DFT results

YTaO4 (I-4m2), +2.4% biaxial strain in the (001) plane by HSE06@PBE → computed minimum direct band gap 4.747 eV [experimental value: unstrained YTaO4 (C2/c): band gap = 5.0 eV (transmittance)]
tetragonal MgLaLuO4 (I4mm), at 6 GPa by GGA-PBEsol → computed minimum direct band gap 2.877 eV
MgTe (P6422) by HSE06@PBE → computed minimum direct band gap 2.598 eV [experimental value: MgTe (F-43m): band gap = 3.6 eV]
monoclinic HfCl4 (hafnium tetrachloride) (P2/c), uniaxial strain ε = -1% along [100] by DFT-LDA → computed minimum direct band gap 3.524 eV
monoclinic Sn3GeSi2N8 (Pm), uniaxial strain ε = -2% along [001] by HSE06@PBE → computed minimum direct band gap 2.375 eV
willemite-II silicon nitride, at 4 GPa by GGA-PBEsol → computed minimum direct band gap 4.174 eV [experimental value: Si3N4 (γ, spinel, Fd-3m) at ambient pressure: band gap = 5.05 eV (direct)]
SnSe (tin selenide), 2D sheet by GGA-PBE (remark: doubtful: the k-points may have missed a band edge, or a crossing of bands) → computed minimum direct band gap 0.791 eV
tetragonal GeSc2S4 (I-4m2) by r²SCAN → computed minimum direct band gap 1.311 eV